DFT results

| Crystal | Space group | Case | Method | Remark | Result | lab value |
|---|---|---|---|---|---|---|
| Co-Pd-Ru compound Co₆PdRu | Pmm2, No. 25 | - | GGA-PBEsol | - | mean atomic volume 11.4 Å3/atom | - |
| calcium chromium cobalt carbide (CaCrCoC₂) | I4̄m2, No. 119 | - | r2SCAN+rVV10 | doubtful: it includes the strain energy of another functional's geometry | enthalpy of formation -0.07 eV atom⁻¹ | - |
| titanium molybdenum nitride (TiMoN₂) | P4/mmm, No. 123 | - | MGGAC | - | density of states within about 0.2 eV of the Fermi energy 0.551 states/eV per atom; mean carrier speed at the Fermi energy 5.274 10⁵ m/s | - |
| Fe-Co compound FeCo₃ | P6₃/mmc, No. 194 | - | PET-OMat-S (machine-learned potential) | - | mean atomic volume 11.0 Å3/atom | - |
| BiGe₂S₅Sc | R3m, No. 160 | - | rev-vdW-DF2 | - | density of states within about 0.2 eV of the Fermi energy 0.237 states/eV per atom | - |
| La-Fe-Co-Sn compound La₆FeCoSn₂ | I4mm, No. 107 | -1% [100] uniaxial strain | GGA-PBEsol | - | density of states within about 0.2 eV of the Fermi energy 0.678 states/eV per atom; E_strained − E_unstrained 0.770 meV per atom; uniaxial stress (tension positive) -0.839 GPa | - |
| hafnium platinum selenide (Hf₃PtSe₈) | P1, No. 1 | P1 atomic arrangement | rev-vdW-DF2 | - | mean atomic volume 24.1 Å3/atom | - |
| Nb-Co-Al compound Nb₂CoAl₄ | Cm, No. 8 | nonmagnetic calculation | DFT-LDA | doubtful: it includes the strain energy of another functional's geometry | energy difference ΔE relative to the calculation started from ferromagnetic (FM) order -74.79 meV per Co atom | - |
| Y-Ru-Ir compound YRuIr | Imma, No. 74 | - | PET-MAD-S 1.6 (machine-learned potential) | without LO-TO splitting | maximum zone-center phonon frequency (no LO-TO splitting) 229 cm⁻¹ | - |
| Hg₃SSe₅Zn₃ | P3m1, No. 156 | +2.4% biaxial strain parallel to (0001) | Stillinger-Weber (force field) | - | mean atomic volume 25.5 Å3/atom | - |
| C7H6N2 | P21 | - | SCAN+rVV10 | - | electron effective mass 2.81 mₑ | - |
| CdCs₂GeO₄ | I4̄, No. 82 | - | MACE-MPA-0 (machine-learned potential) | - | mean atomic volume 20.6 Å3/atom | - |
| rubidium sodium iron bromide (Rb₂NaFeBr₆) | Immm, No. 71 | ferromagnetic alignment | r²SCAN | - | calculated band-gap energy 1.07 eV | - |
| Ba-Rh-Sn compound BaRh₂Sn | P6₃/mmc, No. 194 | -3% biaxial strain parallel to (101̄0) | BLYP | - | density of states within about 0.2 eV of the Fermi energy 0.623 states/eV per atom | - |
| Sc-Hf-Zr-Co compound Sc₂HfZr₂Co₂ | P1, No. 1 | -2% [100] uniaxial strain | r²SCAN | - | cell parameter a 5.665 Å; b 6.653 Å; lattice parameter c 7.945 Å; density ρ 7.001 g/cm3; average nearest-neighbor distance 2.566 Å; shortest Zr–X distance (X in the first shell) 2.509 Å | - |
| ordered Hg₀.₅Mg₀.₅S₀.₇₅Te₀.₂₅ | Cm, No. 8 | - | PET-OMAD-S (machine-learned potential) | - | mean atomic volume 26.1 Å3/atom | - |
| thallium gold antimonide (TlAu₂Sb) | P4/mmm, No. 123 | - | GGA-PBEsol | - | enthalpy of formation 0.00 eV atom⁻¹ | - |
| S₂Se₂Sn₃Te₂ | P3̄m1, No. 164 | P3m1 ordered phase, 17% dissimilar pairs | rev-vdW-DF2 | - | density of states within about 0.4 eV of the Fermi energy 0.357 states/eV per atom; energy per atom referenced to the P3m1-ordered phase with 33% unlike pairs 0.027 meV per atom | - |
| ordered In₀.₆Al₀.₄Sb₀.₄As₀.₆ | Imm2, No. 44 | - | r²SCAN | - | calculated lowest direct bandgap 0.367 eV | - |
| ordered In₀.₅Al₀.₅Sb₀.₂₅As₀.₇₅ | P3m1, No. 156 | - | r²SCAN | - | mean atomic volume 27.3 Å3/atom | - |
| scandium gold vanadium oxide (ScAuV₂O₇) | C2, No. 5 | - | r²SCAN | - | enthalpy of formation -2.48 eV atom⁻¹ | - |
| La-Co-Ga compound La₂CoGa₈ | P4/mmm, No. 123 | +2% [100] uniaxial strain | MS2 | - | calculated band-gap energy 0.00 eV | - |
| Bi₂O₂Se | I4/mmm, No. 139 | +1.5% [100] uniaxial strain | OFR2 | doubtful: the result may have an error that comes from the set-up or the analysis | electron effective mass 0.17 mₑ | unstrained Bi2O2Se (I4/mmm): electron mass 0.37 m_e (along c) |
| Ir-Pb compound IrPb | P6₃/mmc, No. 194 | - | HSE | - | enthalpy of formation 0.12 eV atom⁻¹ | - |
| hafnium gallium carbide (Hf₅Ga₂C₃) | R3̄m, No. 166 | +0.8% biaxial strain parallel to (101̄0) | MACE-MPA-0 (machine-learned potential) | - | mean atomic volume 15.8 Å3/atom | - |
| V-Fe-Ni compound VFeNi₄ | Cmmm, No. 65 | at the lattice parameters of VFePd₄ | PBEsol+DMFT | - | highest long-lived on-site d-electron moment in the paramagnetic (PM) phase 2.202 μ_B; max. instantaneous d moment 2.576 μ_B | - |
| lithium tantalum oxide (LiTaO₃) | Pnma, No. 62 | under an applied pressure of 3 GPa | r²SCAN | - | mean atomic volume 9.6 Å3/atom | LiTaO3 (R3c) at ambient pressure: volume 10.56 Å³/atom (diffraction) |
| Ir-Cu-Al compound IrCu₂Al₄ | Cmmm, No. 65 | - | PET-OMAD-S (machine-learned potential) | - | mean atomic volume 14.3 Å3/atom | - |
| Ba-Mg-Ag-Ga compound BaMgAgGa | R3m, No. 160 | - | GGA-PBEsol | - | enthalpy of formation -0.27 eV atom⁻¹ | - |
| barium iridium oxide (Ba₂IrO₄) | I4/mmm, No. 139 | -1% biaxial strain parallel to (001) | GGA-PBEsol | - | density of states within about 0.2 eV of the Fermi energy 0.502 states/eV per atom; E_strained − E_unstrained 3.131 meV per atom; average in-plane stress (tensile positive) -3.318 GPa | - |
| Mn-Co-Al compound Mn₄CoAl₅ | P4/mmm, No. 123 | +0.5% biaxial strain parallel to (001) | r²SCAN | - | density of states within about 0.2 eV of the Fermi energy 0.462 states/eV per atom; spin polarization ratio near the Fermi energy -35.27 %; largest local spin magnetic moment μ_spin 2.841 μ_B; E_strained − E_unstrained 0.388 meV per atom; average in-plane stress (tensile positive) 1.063 GPa | - |
| Co₂FeGa₂Ir₂Zn | P4mm, No. 99 | - | optB88-vdW | - | density of states within about 0.2 eV of the Fermi energy 0.317 states/eV per atom; spin polarization ratio near the Fermi energy -4.22 %; largest local spin magnetic moment μ_spin 2.883 μ_B | - |